Simulation summary

Task: estimate the MACE-MPA-0 (machine-learned potential) result for Cs2LiBiBr6 (Fm-3m).
Answer: volume 36.7 Å³ per atom

Q: What does PET-OMat-S (machine-learned potential) give for tetragonal VTaSe5 (I4mm, No. 107) (1 GPa)?
A: The volume is 37.0 Å³ per atom.

Task: estimate the DFT-PBEsol result for GaInO3 II (biaxial ε∥ = +1%, (0001) plane).
Answer: volume 11.7 Å³ per atom
Experimentally, unstrained GaInO3 (P63/mmc) has a volume of 11.42 Å³/atom (diffraction).

Q: What does MACE-MPA-0 (machine-learned potential) give for monoclinic GeSn2N4 (Pm, No. 6)?
A: The volume is 15.6 Å³ per atom.

Task: estimate the DFT-PBEsol result for tetragonal BST50 (P4/mmm, No. 123) (biaxial ε∥ = -1.2%, (100) plane).
Answer: volume 12.0 Å³ per atom

Task: estimate the DFT-PBEsol result for tetragonal yttrium tantalate (P-4m2, No. 115).
Answer: volume 11.2 Å³ per atom
In experiments on YTaO4 (P2/c), the volume is 12.21 Å³/atom (diffraction).

Task: estimate the DFT-PBEsol result for arsenopyrite-type RuSbS (under uniaxial strain of -0.75% in the [010] direction).
Answer: volume 18.0 Å³ per atom

Q: What does DFT-PBEsol give for rhombohedral Zn7S4Se3 (R3m, No. 160) (R3m-ordered, unlike-pair fraction 43%)?
A: The volume is 20.6 Å³ per atom.

Task: estimate the DFT (LDA) result for SnCdO2 (P4mm).
Answer: volume 16.1 Å³ per atom

Task: estimate the DFT-PBEsol result for orthorhombic Al2ScY3N6 (Pmmm, No. 47).
Answer: volume 12.2 Å³ per atom

Q: What does PBE+D3(BJ) give for SnPtSe4 (P-3m1) (remark: doubtful: it relaxed to a cell whose proportions differ from the given one's by over 8%)?
A: The volume is 22.5 Å³ per atom.

Q: What does SevenNet-0 (machine-learned potential) give for orthorhombic Pd2GeSi (Pmc21, No. 26)?
A: The volume is 15.7 Å³ per atom.

Q: What does DFT (LDA) give for monoclinic GeSiO4 (C2, No. 5) (6 GPa)?
A: The volume is 12.2 Å³ per atom.

Q: What does DFT-PBEsol give for orthorhombic SnHfS4 (Imma, No. 74)?
A: The volume is 22.7 Å³ per atom.

Task: estimate the DFT-PBE result for monoclinic IrMoSe2Te2 (P2/m, No. 10).
Answer: volume 22.6 Å³ per atom

Task: estimate the PET-MAD-S 1.6 (machine-learned potential) result for stannite GaZn2CuS4.
Answer: volume 19.1 Å³ per atom
Measurements on it find a volume of 19.03 Å³/atom (299 K, diffraction).

Task: estimate the PBE+D3(BJ) result for rhombohedral TaAsCl (R3m, No. 160).
Answer: volume 19.3 Å³ per atom

Q: What does PET-MAD-S 1.6+D3(BJ) (machine-learned potential) give for monoclinic GeSiN2O (Cm, No. 8) (biaxial ε∥ = -0.8%, (100) plane)?
A: The volume is 12.4 Å³ per atom.

Q: What does PET-OMAD-S (machine-learned potential) give for reidite (zirconium silicate) (biaxial ε∥ = -1%, (100) plane)?
A: The volume is 9.7 Å³ per atom.
In experiments on unstrained ZrSiO4 (I41/a), the volume is 10.09 Å³/atom (diffraction).

Task: estimate the PET-MAD-S 1.6 (machine-learned potential) result for Ga2AlAs2Sb (Imm2) (+0.75% uniaxial strain along [100]).
Answer: volume 25.0 Å³ per atom

Task: estimate the DFT-PBE result for monoclinic Mo3WN4 (P2/m, No. 10) (under uniaxial strain of +1% in the [010] direction).
Answer: volume 10.1 Å³ per atom

Task: estimate the DFT-PBE result for MnCo7 (P4/mmm) (+1% biaxial strain in the (110) plane).
Answer: volume 11.4 Å³ per atom

Task: estimate the rigid-ion Morse (force field) result for orthorhombic Zr3GeO8 (Immm, No. 71).
Answer: volume 12.0 Å³ per atom
In the lab, Zr3GeO8 (I-42m) shows a volume of 10.91 Å³/atom (diffraction).

Task: estimate the DFT-PBE result for cubic Ag3Zn (Pm-3m, No. 221).
Answer: volume 17.1 Å³ per atom